compound & space group & system & theory & average volume per atom [Å³ per atom] & measured \\
\hline
trigonal Al1 As2 In5 N4 & P3m1 & - & PBEsol & 18 & - \\
tetragonal Cd1 Cu1 Mg1 Se4 Zn1 & I-4 & - & r²SCAN & 24 & - \\
W2Cu & P-3m1 & - & HISS+SOC & 15 & - \\
trigonal Cd1 Pb2 Sn2 Te5 & P3m1 & - & r2SCAN+SOC & 35 & - \\
trigonal Ga1 In2 N3 & P-3m1 & biaxially strained by +2% in the (0001) plane & GFN1-xTB (tight binding) & 13 & - \\
tetragonal Ag1 Cs1 Se2 Zn1 & I-4m2 & - & rMS-RPBEl & 29 & - \\
orthorhombic F7 K1 La2 & Cmmm & - & r²SCAN & 20 & - \\
D022 NbPd₃ & - & biaxially strained by -0.5% in the (110) plane & r2SCAN+SOC & 15 & unstrained NbPd3 (I4/mmm): volume 15.01 Å³/atom (diffraction) \\
monoclinic C1 Ge3 Si3 Sn1 & Cm & - & BEEF-vdW & 20 & - \\
tetragonal Co1 Ge2 Hf1 & P4/nmm & - & r2SCAN+rVV10 & 15 & - \\
hexagonal N4 Ta3 W1 & P-6m2 & - & PET-MAD-S 1.6 (machine-learned potential) & 11 & - \\
NiAs-type MgS & P63/mmc & - & r²SCAN & 18 & MgS (Fm-3m): volume 17.61 Å³/atom (diffraction) \\